Computed values

Task: estimate the DFT (PBEsol) result for rhombohedral CdZn4S2Se3 in R3m, No. 160 ((0001) plane strained biaxially by +1.2%).
Answer: atomic volume 22.6 Å3/atom

Q: What does r2SCAN meta-GGA give for tetragonal Pd2Ge in P4/nmm, No. 129?
A: The atomic volume is 15.5 Å3/atom.

Q: What does DFT (PBEsol) give for HfZrTiNi4As3P in Pm (+2% biaxial strain in the (001) plane)?
A: The atomic volume is 15.2 Å3/atom.

Q: What does SOGGA give for orthorhombic Pb3SnS2Se2 in Pmm2, No. 25 (uniaxial strain ε = +1% along [100])?
A: The atomic volume is 26.2 Å3/atom.

Task: estimate the MACE-MPA-0+D3(BJ) (machine-learned potential) result for trigonal ScAl6GaN8 in P3m1, No. 156 (uniaxial strain ε = +2.4% along [0001]).
Answer: atomic volume 11.2 Å3/atom

Q: What does SCAN+rVV10 give for rhombohedral Mg2HfAu2Ga2 in R-3m, No. 166?
A: The atomic volume is 17.8 Å3/atom.

Q: What does PET-OMat-S (machine-learned potential) give for monoclinic Zr4HfMoN6 in C2/m, No. 12?
A: The atomic volume is 13.5 Å3/atom.

Q: What does HSE06 hybrid DFT give for orthorhombic Li3TaO4 in Pmn21, No. 31 (under an applied pressure of 2.5 GPa)?
A: The atomic volume is 10.2 Å3/atom.
As measured, Li3TaO4 (C2/c) at ambient pressure has a volume of 9.43 Å³/atom (293 K, diffraction).